DFT results

β-Ge₃N₄, +3.6% shear strain between [1-100] and [11-20] / PBEsol / energy relative to the unstrained cell: 3.460 meV/atom / shear stress: 2.458 GPa
SrB2S4 in Cccm / PBEsol (remark: doubtful) / hole mass (harmonic mean over directions): 0.697 m_e
WPt4 in I4/m / EAM (force field) / elastic constant C44: 52.90 GPa / Poisson's ratio (Hill average): 0.420 / longitudinal speed of sound in a polycrystal: 3.648 km/s / transverse speed of sound in a polycrystal: 1.353 km/s / elastic Debye temperature: 182.8 K
Co5 Pd3 in Pmm2, #25 / EAM (force field) / bulk modulus: 179 GPa
C3 S2 Ti6 in C2/m, #12 / HSEsol / volume: 12.7 Å³ per atom
ordered Hf₀.₅Ti₀.₅MoO₅ in P-1, #2 / r2SCAN / volume: 15.3 Å³ per atom
Ge2 Pd3 Si1 Ti3 in Imm2, #44 / optB88-vdW (remark: doubtful: it includes the strain energy of another functional's geometry) / formation energy: -0.61 eV per atom
ordered MoSSe₀.₅Te₀.₅ in P3m1, #156 / LDA (VWN) / hole mass (harmonic mean over directions): 1.048 m_e
Ag2MgSiO4 in I-4, on the lattice of Ag2CdSiO4 / HSE06 / calculated band gap: 2.28 eV
hexagonal GeSb4Te7 in P-3m1 / HSE06 / calculated smallest direct gap: 0.553 eV
In2 Sn2 Te5 in P3m1, #156, P3m1 order with 36% unlike pairs / MACE-MPA-0 (machine-learned potential) (remark: doubtful: it includes the strain energy of another functional's geometry) / formation energy: -0.29 eV per atom
O7 Si2 Y2 in Fd-3m, #227, -0.5% uniaxial strain along [110] / mTASK (remark: doubtful) / hole mass (harmonic mean over directions): 1.560 m_e
C1 N1 Ti1 Zr1 in R3m, #160, -2.4% uniaxial strain along [1-100] / LAK / density of states within about 0.2 eV of the Fermi level: 0.293 states/eV per atom / mean Fermi velocity: 6.804 10⁵ m/s / energy relative to the unstrained cell: 9.076 meV/atom / uniaxial stress, positive in tension: -10.77 GPa
ordered GaP₀.₄As₀.₂Sb₀.₄ in I-4m2, #119 / r2SCAN / median energy of the optical transitions: 4.016 eV
Ag1 Cu2 In5 in Cm, #8 / r2SCAN / lattice constant a: 9.394 Å / lattice constant b: 3.163 Å / lattice constant c: 11.36 Å / density: 8.144 g/cm³ / mean distance to the nearest neighbour: 2.800 Å / β of the conventional cell: 102.1 °
Cu2 Ge1 Mn1 S4 in I-42m, #121, -1% biaxial strain in the (001) plane / HSE06 / largest spin moment on one atom: 4.434 μB; vs experiment: unstrained Cu2 Ge1 Mn1 S4 (Pmn21): ordered moment 4.3 μB (for Mn, neutron diffraction)
Cu1 Ni1 in Pmma, #51 / TM / density of states within about 0.2 eV of the Fermi level: 1.173 states/eV per atom
Mn4Co8SnPb3 in Pm-3m, +0.8% uniaxial strain along [001] / r2SCAN / calculated band gap: 0.00 eV
Cu3LaAs2 in P-3m1 / PET-MAD-S 1.6 (machine-learned potential) (remark: without LO-TO splitting) / highest zone-center phonon: 184 cm⁻¹
Co2 Nb1 Pt1 in P4/mmm, #123, on the lattice of VCo2Pt / SevenNet-0 (machine-learned potential) / elastic constant C44: 82.98 GPa / Poisson's ratio (Hill average): 0.406 / longitudinal speed of sound in a polycrystal: 6.204 km/s / transverse speed of sound in a polycrystal: 2.464 km/s / elastic Debye temperature: 359.7 K
N2 Ti1 V1 in C2/m, #12, +0.75% uniaxial strain along [001] / PBEsol / density of states within about 0.2 eV of the Fermi level: 0.383 states/eV per atom / energy relative to the unstrained cell: 0.597 meV/atom / uniaxial stress, positive in tension: 3.082 GPa
Ti2Cd in P63/mmc / HSE06 / volume: 18.5 Å³ per atom; vs experiment: Ti2Cd (I4/mmm): volume 18.36 Å³/atom (diffraction)
C₃H₃N₇S₃ in P-1, #2, at 1.5 GPa / r2SCAN+D3(BJ) (remark: doubtful: the cell isn't fully relaxed) / hole mass (harmonic mean over directions): 4.096 m_e
Be3 Ge4 Mg1 P8 in C2, #5, -1.5% biaxial strain in the (001) plane / PBEsol / calculated band gap: 0.75 eV